First-principles data

Q: What does hybrid DFT (HSE06) give for the (001) face of ZrCuGe (space group P4/nmm, tetragonal) (d_slab = 13.3 Å)?
A: The density of states within about 0.2 eV of the Fermi level is 0.324 states/eV per atom.

Task: estimate the GAM result for ZrW2MoS8 (space group Pmm2, orthorhombic).
Answer: density of states within about 0.4 eV of the Fermi level 0.284 states/eV per atom

Task: estimate the BEEF-vdW result for S(Te) (site 2 of 2) in Pd13Te3 (space group Fd-3m, cubic) (1-in-6 replacement).
Answer: density of states within about 0.4 eV of the Fermi level 0.642 states/eV per atom

Task: estimate the DFT (r2SCAN) result for ordered K0.5Rb0.5AgO2 (space group Amm2, orthorhombic).
Answer: elastic Debye temperature 229.1 K

Task: estimate the DFT (PBEsol) result for Y2Pt3ZnGa4 (space group C222, orthorhombic).
Answer: density of states within about 0.4 eV of the Fermi level 0.507 states/eV per atom

Task: estimate the PBEsol+SOC result for Ni(Cu) in CaScCuSe3 (space group Cmcm, orthorhombic) (1-in-6 replacement) (remark: doubtful: the moment doesn't fit the electron count, so bands are partly filled on this k-mesh).
Answer: net spin moment of the cell 0.535 μB, largest spin moment on one atom 0.340 μB and largest orbital moment on one atom, in size 0.018 μB

Task: estimate the DFT (PBEsol) result for MgZn2WN4 (space group I-42m, tetragonal).
Answer: calculated smallest direct gap 2.260 eV

Q: What does hybrid DFT (HSE06) give for the (110) face of M-yttrium tantalate (d_slab = 14.2 Å)?
A: The calculated smallest direct gap is 5.229 eV.
In experiments on bulk YTaO4 (C2/c), the optical gap is 5.0 eV (single crystal, absorption edge from Tauc plots of polarized transmittance).

Task: estimate the MACE-MPA-0 (machine-learned potential) result for CoPtNi3 (space group I4mm).
Answer: bulk modulus 215 GPa

Q: What does DFT (r2SCAN) give for Cr2SbTe6 (space group P-31m, trigonal) (remark: not the ground state)?
A: The elastic constant C13 is 24.18 GPa, the elastic constant C33 is 33.27 GPa, the elastic constant C44 is 6.61 GPa, the largest spin moment on one atom is 3.109 μB, the Poisson's ratio (Hill average) is 0.341 and the longitudinal speed of sound in a polycrystal is 2.802 km/s.

Task: estimate the DFT (PBEsol) result for neutral V(Ni) (site 1 of 5) in MnFeNi14 (space group P4/mmm, tetragonal) (32-atom simulation cell).
Answer: mean outward shift of the defect site's first shell of neighbours -0.023 Å and largest shift of a host atom 0.031 Å

Q: What does DFT (r2SCAN) give for neutral Pt(i) in CuPtF6 (space group P-31c, trigonal) (48-atom simulation cell)?
A: The largest spin moment on one atom is 1.355 μB.

Task: estimate the TM result for S(C) in Cr23C6 (space group Fm-3m, cubic) (1-in-6 replacement) (remark: doubtful: it includes the strain energy of another functional's geometry).
Answer: substitution energy 0.46 eV

Q: What does r2SCAN+rVV10 give for Ni(Al) in Ti3AlC (space group R-3m, rhombohedral) (1-in-7 replacement)?
A: The density of states within about 0.4 eV of the Fermi level is 0.626 states/eV per atom.

Q: What does hybrid DFT (HSE06) give for P(S) (site 2 of 2) in a sheet of Sn3S5Se (1-in-20 replacement) (remark: doubtful)?
A: The ionization energy is 6.76 eV.

Q: What does HISS give for the (010) face of BaPd2Al5 (space group Immm, orthorhombic) (d_slab = 18.3 Å)?
A: The density of states within about 0.2 eV of the Fermi level is 0.300 states/eV per atom.